DFT (r2SCAN) predicts that Hf3AlN (space group Cmcm) has an ω_p,mid/ω_p,max (principal values) of 0.59, a solar absorptance of a flat surface of 48 %, a visible light transmission (VLT) at 10 nm film thickness of 26 %, a plasmonic quality factor −ε_1/ε_2 at 633 nm of 0.00, a reflectivity at 633 nm of 49 % and a variation of reflectance R with polarisation at 633 nm of 8 points. BSE on r²SCAN predicts that SiS2F12 (space group P-3) has a linear dichroism in S K-edge XAS of 2.20 Mb and an energy of the first S K-edge peak below the conduction band minimum (BSE) of 7.3 eV. G0W0@r²SCAN (with r²SCAN's spin-orbit coupling added) gives La3CI6 (space group P-1) a calculated direct QP gap (G₀W₀+SOC) of 1.42 eV and a calculated energy difference between the lowest direct and fundamental quasiparticle gaps (G₀W₀ including spin–orbit coupling) of 0.00 eV. DFT (r2SCAN) gives Li2BaSiS4 (space group I-42m) a lattice contribution to the thermal conductivity at 300 K, maximized over direction (Boltzmann equation, r2SCAN functional) of 3.28 W m-1 K-1. DFT (r2SCAN) gives NdN (space group P63mc) a shear modulus μ of 33 GPa and an E-modulus of 91 GPa. hybrid DFT (HSE06) predicts that Mg4Al2Te7 (space group P21) has a calculated band gap of 2.91 eV. DFT (r2SCAN) predicts that Li4La5Se7 (space group P-3m1) (spin-orbit: if heavy) has a phonon contribution to the resistivity at T = 300 K along the best-conducting axis of 44.31 μΩ cm, a maximum-to-minimum directional resistivity ratio of 184.35, an electrical resistivity due to phonon scattering at 77 K in the Ziman approximation, using r2SCAN with any correction for spin-orbit interaction of 13.44 μΩ cm, a (1/ρ)(dρ/dT) of the phonon-limited resistivity at 300 K in r2SCAN with any SOC correction of 0.346 % per K, an electron Drude lifetime τ_D at T = 300 K from r2SCAN, with spin–orbit correction if any of 7.2 fs and an unscreened free-carrier plasma energy (r2SCAN meta-GGA, any SOC correction included) of 3.20 eV. a fit to the RPA's screening (on r²SCAN's bands) gives Be7SiN6 (space group Pmm2) a screening parameter μ of 1.49 Å⁻¹. DFT (r2SCAN) predicts that Al2SeO6 (space group P-31m) has a ΔE_f of -1.89 eV atom⁻¹. r²SCAN+rVV10 predicts that ZnIn2SnP4 (space group I-42m) has a net magnetic moment μ of 0.00 μ_B/atom. r²SCAN+rVV10 gives CaHgSi (space group F-43m) (temperature: 300) a 4ph share of heat-carrying phonon scattering at T = 300 K in vdW-corrected r2SCAN of 50 % and a phonon MFP at 50% of cumulative κ_L at 300 K from the Boltzmann transport equation with r2SCAN of 25.0 nm. hybrid DFT (HSE06) predicts that β-Si3N4 (space group P63/m) has a calculated smallest valence-to-conduction band separation at the same k-point of 6.03 eV, a mass density of 3.21 g/cc and an energy relative to competing phases of -511 meV/atom. Experimentally, it has a density of 3.1 g/cm³ (β, ceramic, hot-pressed). Experimentally, Si3N4 (c (cubic), Fd-3m) has a band gap of 4.8 eV. Meep, on r²SCAN with the gap of HSE06 predicts that BaLa2S4 (space group I-42d) has a wire-grid polarizer extinction ratio at 193 nm of 30.2 dB and a WGP transmittance at 193 nm of 27 %. DFT (r2SCAN) predicts that β-Rh2O3 has a net magnetic moment μ of 0.00 μ_B/atom. hybrid DFT (HSE06) predicts that B3 ZnO (remark: or more) has a smallest HSE06-calculated vertical energy difference between the electron band and the next band near the CB edge of 3 eV and a smallest vertical energy difference, up to 5 eV, between the electron band and the next band near the conduction band edge in HSE06 of 5.00 eV. r²SCAN+rVV10 gives the (410) face of RbBaAsSe4 (space group Pnma) a surface energy per unit area of 0.28 J m-2. DFT (r2SCAN) gives NbIr2B2 (space group C2/m) a mass density of 13.50 g/cc, an energy relative to competing phases of 157 meV/atom, an E_coh of 7.04 eV atom⁻¹ and a total density of states (TDOS) at E_F of 0.38 per eV per atom. DFT (r2SCAN) gives K2Ba2Bi2WTeO12 (space group P2/m) a ΔE_f of -2.05 eV atom⁻¹. the Boltzmann equation for a metal (on r²SCAN's electron-phonon coupling, with PBEsol's spin-orbit correction) gives W2Mo2P3Te2 (space group R3m) (spin-orbit: if heavy) a ρ_ph(300 K) from r2SCAN with any SOC correction of 31.69 μΩ cm, a phonon contribution to the resistivity at T = 300 K along the best-conducting axis of 21.15 μΩ cm, a maximum-to-minimum directional resistivity ratio of 450.96, a r2SCAN electron mean free path at 300 K, including any spin-orbit correction of 9.0 nm, an electron Drude lifetime τ_D at T = 300 K from r2SCAN, with spin–orbit correction if any of 17.7 fs and a 300 K resistivity of 8-nm-wide square nanowires from r2SCAN, corrected for spin-orbit interaction where applicable of 33.5 μΩ cm. anisotropic Eliashberg theory in r²SCAN gives RaAu (space group Pm-3m) a Tc within anisotropic Migdal-Eliashberg theory at the r2SCAN level of 0.8 K. DFT (r2SCAN) predicts that the (100) face of TbNbO4 (space group I41/amd) (remark: 4f levels left out) has a VBM depth below vacuum of 7.51 eV. DFT (r2SCAN) predicts that the (001) face of NaCaTi2W2Co4GeAs5 (space group Pm) (without spin polarization) has a surface energy per unit area of 0.86 J m-2. DFT (r2SCAN) gives MgHf3B8 (space group Pmmm) a cell volume per atom of 9.8 Å3/atom. DFT (r2SCAN) predicts that Os3GaAlGe3 (space group P-4) has a ΔE_f of -0.16 eV atom⁻¹. r²SCAN+rVV10 gives In6Ga4Te25 (space group I-4) a calculated Kane energy parameter of the lowest vertical band-to-band transition of 1.14 eV. DFT (r2SCAN) predicts that the (10-14) surface of Ca3Mg6SnGeSi3 (space group P63) (remark: may be polar) has a surface energy per unit area of 0.99 J m-2. r²SCAN+U predicts that Fe2MoO6 (space group Pbcn) has a cell volume per atom of 10.5 Å3/atom. phonons alone in r²SCAN, at 300 K predicts that SrCoSi3 (space group I4mm) (spin-orbit: if heavy) has a ρ_ph(300 K) from r2SCAN with any SOC correction of 28.74 μΩ cm and a r2SCAN electron mean free path at 300 K, including any spin-orbit correction of 6.5 nm. DFT (r2SCAN) gives Ba4Ca2Sn9O24 (space group C2/m) a bulk elastic modulus of 111 GPa. DFT (r2SCAN) gives InPb (space group I41md) a calculated band gap of 0.00 eV. In the lab, InPb (phase not stated) shows a band gap of 0 eV (a metal, no gap). hybrid DFT (HSE06) predicts that ScHf2IrPt2SnBiSb (space group Imm2) has a calculated band gap of 0.97 eV. DFT (r2SCAN) gives KLuMo2O8 (space group Pbcn) a cell volume per atom of 15.2 Å3/atom. Measurements on it find a volume of 14.95 Å³/atom (100 K, diffraction).